Calculated properties

- MgAl2O4 [Cmcm], +1.2% biaxial strain in the (001) plane: TM calculated minimum direct band gap 5.214 eV
- C2H7N3O2 [P-1]: DD-r²SCANH calculated minimum direct band gap 7.327 eV
- P2S2Se [R-3m]: HSEsol calculated minimum direct band gap 0.963 eV, direction-averaged hole mass m$_{h}$ (harmonic mean) 0.415 m_e
- RbPbCl3 [R-3], +1.6% biaxial strain in the (11-20) plane: PBEsol+D3 calculated minimum direct band gap 3.673 eV
- ZnTiN$_{2}$ [#156]: DD-r²SCANH calculated minimum direct band gap 2.246 eV
- LaAlTa2O8 [I-4]: HSE06 calculated minimum direct band gap 4.793 eV
- Rb$_{2}$Cd$_{2}$PBi [#99]: r²SCAN calculated minimum direct band gap 0.275 eV
- TaNb$_{2}$PO$_{10}$ [#8], at p = 8 GPa: r²SCAN0 calculated minimum direct band gap 4.968 eV
- C$_{6}$H$_{12}$O$_{6}$Re$_{2}$S$_{2}$ [#2], at p = 4 GPa: r²SCAN+rVV10 calculated minimum direct band gap 2.228 eV
- chalcopyrite AgAlS$_{2}$: DD-RSH-CAM calculated minimum direct band gap 3.699 eV [measured: band gap = 3.13 eV (chalcopyrite)]
- C$_{3}$S$_{8}$ [#2], at p = 6 GPa: r²SCAN+rVV10 calculated minimum direct band gap 1.506 eV
- beta-SnSe, ε$_{biax}$ = -3% in the (001) plane: LDA (remark: doubtful: the gap is so narrow that the bands may be crossed or inverted) calculated minimum direct band gap 0.233 eV [measured: unstrained SnSe (orthorhombic (GeS-type, Pnma)): smallest direct gap = 1.07 eV (single crystal, 20 K, photoreflectance)]
- CaC2-type BaO$_{2}$: HSE06 calculated minimum direct band gap 3.797 eV
- Ge$_{4}$Se$_{3}$Te [#6], +1.6% [010] uniaxial strain, lateral dimensions fixed: evGW@r²SCAN calculated minimum direct band gap 1.258 eV
- Na2ZnSnSe4 [I-42m], at 1 GPa: GGA-PBEsol calculated minimum direct band gap 1.613 eV
- SrTiF$_{6}$ [#166], in the SrCrF$_{6}$ lattice: r²SCAN calculated minimum direct band gap 5.075 eV
- Ga$_{5}$P$_{2}$As$_{3}$ [#119]: B3PW91 calculated minimum direct band gap 2.042 eV [measured: GaAs0.6P0.4 (alloy, F-43m): band gap = 1.91 eV (300 K)]
- C$_{12}$H$_{9}$NOS$_{2}$ [#14], at p = 2 GPa: DD-r²SCANH calculated minimum direct band gap 4.144 eV
- GaAl$_{3}$As$_{4}$ [#160], -3% biaxial strain parallel to (0001), zero out-of-plane strain: GGA-PBEsol calculated minimum direct band gap 1.512 eV [measured: unstrained Ga0.25Al0.75As (alloy, F-43m): smallest direct gap = 2.42 eV (300 K, Schottky barrier photoresponse)]
- C10H12N2 [P21/c]: CAM-B3LYP calculated minimum direct band gap 8.024 eV
- C$_{6}$H$_{10}$Br$_{2}$HgN$_{2}$S$_{4}$ [#2]: HSE06+D3 calculated minimum direct band gap 4.081 eV
- BeCd$_{3}$S$_{2}$Se$_{2}$ [#160]: GW (G0W0@r²SCAN) calculated minimum direct band gap 2.052 eV
- B-type Y$_{2}$O$_{3}$, at p = 20 GPa: HSE06 calculated minimum direct band gap 6.097 eV, median photon energy of the optical transitions 11.45 eV [measured: Y2O3 (cubic, Ia-3) at ambient pressure: band gap = 5.6 eV]
- CuAgGa$_{4}$As$_{2}$Te$_{4}$ [#21], at p = 4 GPa: HSEsol calculated minimum direct band gap 0.944 eV
- Li$_{2}$ZnTi$_{3}$O$_{8}$ [#198]: HSE06 calculated minimum direct band gap 4.943 eV
- In2GaAl2N5 [I-4m2]: r²SCAN calculated minimum direct band gap 1.369 eV
- BaCaGeS4 [P2_1/m], -1% uniaxial strain along [100]: HSE06 calculated minimum direct band gap 3.732 eV
- CsSbTe$_{2}$ [#160], [0001], [11$\bar{2}$0] shear strain component = +2.4%: HSE06 calculated minimum direct band gap 1.661 eV, strain energy E$_{s}$ 1.059 meV/atom, τ 0.371 GPa
- GeSi5 [P2/c]: HSE06 calculated minimum direct band gap 1.090 eV
- Pb3Te2Br2 [C2/m], +1.5% biaxial strain in the (001) plane: HSE06 calculated minimum direct band gap 1.591 eV, median photon energy of the optical transitions 3.536 eV
- Fe2Si8As3P5 [P1], P1 order with 53% unlike pairs: HSEsol calculated minimum direct band gap 1.970 eV
- Pb$_{2}$ZnWO$_{6}$ [#225]: HSE12s calculated minimum direct band gap 4.037 eV